Calculated properties

| Crystal | Space group | Case | Functional | Remark | Result | expt. |
|---|---|---|---|---|---|---|
| scandium gold oxide (ScAuO₂) | R-3m, rhombohedral | - | r2SCAN meta-GGA | without LO-TO splitting | ω_max(Γ) 669 1/cm | - |
| CaSbO2Cl | P21/m | - | evGW@r2SCAN | - | calculated band gap 5.63 eV | - |
| gold indium sulfide (AuInS₂) | R-3m, rhombohedral | - | DFT (PBEsol) | - | C33 248.6 GPa; C44 5.57 GPa; VRH Poisson's ratio 0.398; isotropic aggregate VP 3.597 km s⁻¹; isotropic aggregate VS 1.482 km s⁻¹; Debye temperature ΘD from the average sound velocity 174.5 K | - |
| TaNb3Au2 | Amm2 | - | DFT-LDA | - | average DOS within approximately ±0.2 eV of the Fermi level 0.652 states/eV per atom | - |
| beryllium cadmium telluride (Be₄CdTe₅) | I-4m2, tetragonal | uniaxial strain ∥ [001]: -1.6% | PET-OMat-S (machine-learned potential) | without LO-TO splitting | ω_max(Γ) 506 1/cm | - |
| Cu₂AgPS₄ | Pmn2₁, orthorhombic | - | PET-OMat-S (machine-learned potential) | - | atomic volume 18.8 A^3/atom | - |
| orthorhombic copper germanate | - | biaxially strained by +0.5% in the (001) plane | MACE-MPA-0+D3(BJ) (machine-learned potential) | not the ground state | strain energy 0.271 meV atom⁻¹; avg. in-plane stress (+ = tension) 0.717 GPa | - |
| CsInBr2 | R-3m | +2.25% biaxial strain in the (0001) plane | LAK | - | atomic volume 44.1 A^3/atom | - |
| Ru-Pt-Al compound RuPtAl₂ | P4/mmm, tetragonal | - | PET-MAD-S 1.6 (machine-learned potential) | - | lowest ω_opt(Γ) (< 0 if imaginary) 139.1 1/cm | - |
| In₂Zn₂Ag₂TeSe₅ | P1, triclinic | - | HLE17 | - | electron band mass 0.13 m_e | - |
| Al₄Ga₃InSr₂Ba₂ | I4mm, tetragonal | - | PET-OMat-S (machine-learned potential) | - | formation energy -0.37 eV per atom | - |
| lithium sodium niobium selenide (LiNaNb₂Se₆) | Pmm2, orthorhombic | - | DFT-LDA | - | average DOS within approximately ±0.2 eV of the Fermi level 0.173 states/eV per atom | - |
| La-Y compound La₃Y | Pm-3m, cubic | - | PET-OMAD-S (machine-learned potential) | - | modulus of rigidity (Hill average) 5.71 GPa; aggregate Young's modulus Y (VRH) 16.03 GPa; highest Γ-point phonon frequency of the simulation cell 97.29 1/cm; ΔE_mix vs. Fm-3m La and Fm-3m Y 48.15 meV atom⁻¹; VRH Poisson's ratio 0.403; isotropic aggregate VP 2.363 km s⁻¹ | - |
| LaSiGe | P6/mmm, hexagonal | - | MS2 | - | formation energy -0.60 eV per atom | - |
| barium strontium oxide (Ba₂SrO₃) | P-3m1, trigonal | - | DFT (PBEsol) | - | formation energy -2.69 eV per atom | - |
| Ag2HgGeS3Te | Cm | -1.5% biaxial strain in the (001) plane | r2SCAN0 | - | atomic volume 24.6 A^3/atom | - |
| silver thallium selenide (AgTlSe₂) | R-3m, rhombohedral | biaxially strained by +2.4% in the (11-20) plane | HSE06 hybrid DFT | doubtful: the cells may differ in a second way, such as a distortion that only some of them made, so their differences needn't come from the stated change | average DOS within approximately ±0.2 eV of the Fermi level 0.086 states/eV per atom; strain energy -7.365 meV atom⁻¹; avg. in-plane stress (+ = tension) 1.238 GPa | - |
| Mn-Rh compound MnRh₄ | I4/m, tetragonal | - | rMS-RPBEl | not the ground state | calculated band gap 0.00 eV | - |
| zirconium copper antimonide (Zr₂CuSb₃) | P-4m2, tetragonal | - | r2SCAN meta-GGA | doubtful: the average over energy may be far from the value at the Fermi level itself, and can even change the other way | average DOS within approximately ±0.2 eV of the Fermi level 0.489 states/eV per atom | - |
| scandium gallium aluminum nitride (ScGaAl₂N₄) | P3m1, trigonal | uniaxial strain ∥ [0001]: -1% | r2SCAN+D3(BJ)-ATM | - | strain energy 0.936 meV atom⁻¹; uniaxial stress (tension positive) -2.561 GPa | - |
| Li-Mg-In compound Li₂MgIn | Fm-3m, cubic | - | PET-OMAD-S (machine-learned potential) | - | atomic volume 18.3 A^3/atom | - |
| rubidium magnesium rhodium chloride (RbMgRhCl₆) | P312, trigonal | - | r2SCAN+D3(BJ) | without LO-TO splitting | ω_max(Γ) 339 1/cm | - |
| lithium cadmium antimonide (LiCdSb) | P6₃mc, hexagonal | - | PBEsol+D3(BJ)+SOC | doubtful: the gap is so narrow that the bands may be crossed or inverted | calculated band gap 0.04 eV | - |
| vanadium tantalum carbide (V₂TaC₂) | C2/c, monoclinic | - | DFT (PBEsol) | - | electron-phonon resistivity at 300 K 22.8 μΩ·cm | - |
| SnP | C2/m | - | HISS | - | calculated band gap 1.03 eV | - |
| CdHgSTe | Pmm2 | -0.8% biaxial strain in the (001) plane | Stillinger-Weber (force field) | - | strain energy 0.677 meV atom⁻¹; avg. in-plane stress (+ = tension) -0.467 GPa | - |
| Ba₂O₂Te | C2/m, monoclinic | - | r2SCAN meta-GGA | - | crystallographic density Dx 5.500 g/cm^3; mean nearest-neighbor separation 2.347 Å; a-axis lattice constant 8.150 Å; b-axis length 4.284 Å; cell length c 8.176 Å; conventional unit-cell parameter β 113.3 degrees | - |
| beryllium cadmium oxide (BeCd₃O₄) | I-42m, tetragonal | - | MS-PBEl | - | electron band mass 0.14 m_e | - |
| ZnTe (zinc telluride) | P6₄22, hexagonal | biaxially strained by +1.2% in the (11-20) plane | HSE06 hybrid DFT | - | atomic volume 26.5 A^3/atom | unstrained ZnTe (F-43m): volume = 28.22 Å³/atom (diffraction) |
| CdZnLa₂Cs₂S₆ | Amm2, orthorhombic | - | PET-OMat-S+D3(BJ) (machine-learned potential) | - | bulk modulus B 25 GPa | - |
| cobalt indium silicide (CoInSi) | P2₁/m, monoclinic | - | r2SCAN meta-GGA | without LO-TO splitting | ω_max(Γ) 402 1/cm | - |
| ordered GaSe₀.₅S₀.₅ | C2/m, monoclinic | - | HSE06+D3 | - | a-axis lattice constant 16.29 Å; b-axis length 3.681 Å; cell length c 6.368 Å; crystallographic density Dx 4.387 g/cm^3; mean nearest-neighbor separation 2.365 Å; conventional unit-cell parameter β 96.82 degrees | - |